Calculated properties

| Crystal | Space group | Case | lab value | Method | Remark | Result |
|---|---|---|---|---|---|---|
| BaZn2Bi2 (100) surface | I4/mmm, tetragonal | 5.0 Å thick film | - | HSE06 | - | work function 3.9 eV |
| La2WO6 | Pmn21, orthorhombic | - | volume 15.04 Å³/atom (298 K, diffraction) | HSE06 | - | volume 15 Å³ per atom |
| La3AuGa3Ge2 (10-10) surface | P-62m, hexagonal | 6.3 Å thick film | - | PBEsol | - | surface energy 0.9 J/m² |
| Ba2Sr2Ir2O9 | P-3m1, trigonal | - | - | r2SCAN | doubtful: the cell and its end members may not have kept one structure | energy of mixing from Ba4Ir2O9 and Sr4Ir2O9 in the P-3m1 structure 37.84 meV/atom |
| π-Mg3FeAl9Si5 | - | Zn dopant on an Al site (3-fold site), site fraction 1/18 | - | r2SCAN | doubtful | substitution energy 0.3 eV |
| Sc10Bi5Sb3Te2 | Amm2, orthorhombic | - | - | PBEsol | - | volume 25 Å³ per atom |
| CsVSe3 | C2221 | neutral Se vacancy (next to 2 V), 40-atom cell, from the pure elements | - | r2SCAN | - | formation energy -0.1 eV |
| InAlCl6 | C2, monoclinic | free-standing 2D crystal, thickness 1 layer | - | PBEsol+D3 | - | electron affinity 3.8 eV |
| La2PdZn | P21/m, monoclinic | neutral Zn monovacancy, relative to the pure elements, supercell of 32 atoms | - | HSE06 | doubtful: it includes the strain energy of another functional's geometry | formation energy 0.9 eV |
| Au3Cu2 (110) surface | I4/mmm, tetragonal | 6.0 Å thick film | - | r2SCAN | - | density of states within about 0.2 eV of the Fermi level 0.314 states/eV per atom |
| Ru2PtNiAl4 | P4mm, tetragonal | Mn dopant on a Ru site (14-fold site), site fraction 1/8 | - | HSEsol | - | spin polarisation near the Fermi level -4.81 %; largest spin moment on one atom 3.857 μB |
| ZrNiCuAl | P-6m2, hexagonal | - | - | EAM (force field) | without LO-TO splitting | highest zone-center phonon 303 cm⁻¹ |